Computed values

CdHfO3 (C2/m); revPBE; cell volume per atom 14.6 Å3/atom
RbNiCl3 (P63/mmc); r²SCAN; cell volume per atom 24.9 Å3/atom [experiment: volume 24.74 Å³/atom (diffraction)]
SrNi2Ge2 (I4/mmm, tetragonal); PET-OMat-S (machine-learned potential); cell volume per atom 18.1 Å3/atom
CoAg (R-3m, rhombohedral); PBE; cell volume per atom 14.6 Å3/atom
In6Al5GaS6Se6 (P31m, trigonal); PET-OMat-S+D3(BJ) (machine-learned potential); cell volume per atom 25.1 Å3/atom
ScIn3O6 (R3); SevenNet-l3i5 (machine-learned potential); cell volume per atom 12.9 Å3/atom
low quartz (silica); Tersoff (force field); cell volume per atom 13.7 Å3/atom [experiment: volume 12.56 Å³/atom (298 K, diffraction)]
CdZn4SSe4 (Imm2, orthorhombic); PET-MAD-S 1.6+D3(BJ) (machine-learned potential); cell volume per atom 22.8 Å3/atom
MgY2Ge2 (P4/mbm, tetragonal); PBE; cell volume per atom 22.8 Å3/atom
rock-salt sodium fluoride; PBE; cell volume per atom 12.9 Å3/atom [experiment: volume 12.44 Å³/atom (303 K, diffraction)]
beta-gallium oxide (C2/m, monoclinic); PBEsol; cell volume per atom 10.6 Å3/atom [experiment: volume 10.44 Å³/atom (273 K, diffraction)]
Sr2Ca4SnGeO2 (Cmmm); SevenNet-0 (machine-learned potential); cell volume per atom 23.8 Å3/atom
cubic perovskite sodium tantalate; LDA; cell volume per atom 12.0 Å3/atom [experiment: volume 12.15 Å³/atom (diffraction)]
AgSe (F-43m, cubic); MACE-MPA-0 (machine-learned potential); cell volume per atom 27.7 Å3/atom
CrSi2-type tantalum digermanide; PBE; cell volume per atom 16.5 Å3/atom [experiment: volume 15.79 Å³/atom (diffraction)]
TiGeO4 (Cmmm, orthorhombic); rigid-ion Morse (force field); cell volume per atom 9.9 Å3/atom
SrCaHf2O6 (I-42m, tetragonal); MACE-MPA-0 (machine-learned potential); cell volume per atom 13.5 Å3/atom
MoIr (P-6m2, hexagonal); PET-OMAD-S (machine-learned potential); cell volume per atom 14.6 Å3/atom [experiment: MoIr (Pmma): volume 14.64 Å³/atom (diffraction)]
TiTaCN (R3m, rhombohedral); PET-MAD-S 1.6 (machine-learned potential); cell volume per atom 10.5 Å3/atom
SnSi3 (P-3m1); PBE; cell volume per atom 23.9 Å3/atom
NiAs-type TiAs (P63/mmc); PET-OMat-S (machine-learned potential); cell volume per atom 17.8 Å3/atom
NiCoB2 (P21/m); PET-OMat-S (machine-learned potential); cell volume per atom 7.9 Å3/atom
YInP2 (R-3m, rhombohedral); PBE; cell volume per atom 22.1 Å3/atom
Sc2Ta2GaAs (F222); PET-OMAD-S (machine-learned potential); cell volume per atom 17.6 Å3/atom